DFT results

Within PBEsol, zinc-blende boron monophosphide (F4̄3m) ([001] axis strained uniaxially by -1.2%) is found to have an isotropic average of the lattice thermal conductivity tensor at 300 K of 518.0 W/(m·K), a 300 K lattice thermal conductivity (LTC) transverse to the c axis of 520.4 W/(m·K), a phonon thermal conductivity along the c-axis at 300 K of 513.2 W/(m·K) and a Tr(κ_L)/3 at 300 K with zero isotopic mass variance of 581.9 W/(m·K). In the lab, unstrained BP (F-43m) shows a thermal conductivity of 350 W/(m K) (300 K). In the lab, unstrained BP (cubic, F-43m) shows a thermal conductivity of 500 W/(m K) (298 K). Within r2SCAN, NaLaTe2 (P-3m1) is found to have a m_h* (harmonic average over directions) of 0.494 m_0. MgZn2CdTe4 (Pm) was studied in r2SCAN, where its m_h* (harmonic average over directions) equals 0.306 m_0, its Γ-point frequency of the computational cell's topmost phonon branch equals 265.7 cm⁻¹ and its MgZn₃Te₄–MgCd₃Te₄ mixing energy (Amm2 endmembers as reference) equals 10.29 meV per atom. InGaAlAs3 (P3m1) (-1.5% uniaxial strain along [0001]) was studied in PBEsol+D3(BJ), where its energy difference ΔE with respect to the unstrained lattice equals 2.041 meV per atom and its uniaxial stress σ (positive in tension) equals -1.762 GPa. Sn₂WMoS₈ (P3m1) was studied in r2SCAN+rVV10, where its cell volume per atom equals 20.3 Å3/atom. BaLa (P-3m1) (on the lattice of BaSr) was studied in HSE03+SOC, where its electronic density of states near the Fermi level (within about 0.2 eV) equals 1.727 states/eV per atom. Within HSE06, BaLu₃ (P4/mmm) (remark: doubtful: it includes the strain energy of another functional's geometry) is found to have a formation energy per atom of 0.24 eV atom⁻¹. Lu3AgO6 (P-1) was studied in HSE12 (remark: without LO-TO splitting), where its highest phonon wavenumber at q = 0 (without LO–TO splitting) equals 649 cm⁻¹. Within EAM (force field), MgCuAl (Imma) (5 GPa) is found to have a wavenumber of the lowest-lying optical phonon at the Brillouin zone centre (negative if imaginary) of 59.59 cm⁻¹. Within PBEsol, Hg₅SeTe₄ (R3m) is found to have a formation energy per atom of -0.15 eV atom⁻¹. Within HSE06, AlB2-type manganese diboride (P6/mmm) ([11̄00] axis strained uniaxially by +1.5%) is found to have a net magnetization of 0.00 μB/atom. In the lab, unstrained MnB2 (P6/mmm) shows a saturation moment per atom of 0.19 μB (per Mn atom, corrected for Mn3B4 impurity). Within PBEsol, Y₂In₂BN₅ (R3̄m) (remark: doubtful: two programs disagree under PBEsol) is found to have a formation energy per atom of -0.27 eV atom⁻¹. Within HSE06, TiRuSi (P6̄2m) (cell parameters taken from TiCoSi) is found to have a calculated band gap of 0.00 eV. CuGaZn (P4/nmm) was studied in r2SCAN, where its electronic density of states near the Fermi level (within about 0.2 eV) equals 0.306 states/eV per atom, its ħω_p (directional average) equals 8.746 eV, its Drude plasma frequency for light polarized in the basal plane equals 9.069 eV, its Drude plasma frequency for light polarized along c equals 8.063 eV, its direction-averaged ρλ equals 8.104 10⁻¹⁶ Ω m² and its product of resistivity and electron mean free path in the ab plane equals 7.606 10⁻¹⁶ Ω m². Rh4Sn3Pb5 (P-43m) (+1.2% uniaxial strain along [110]) was studied in r2SCAN+rVV10+SOC, where its cell volume per atom equals 22.7 Å3/atom. PbMg₃Se₂Te₂ (Amm2) was studied in DD-RSH-CAM, where its calculated band gap equals 2.64 eV.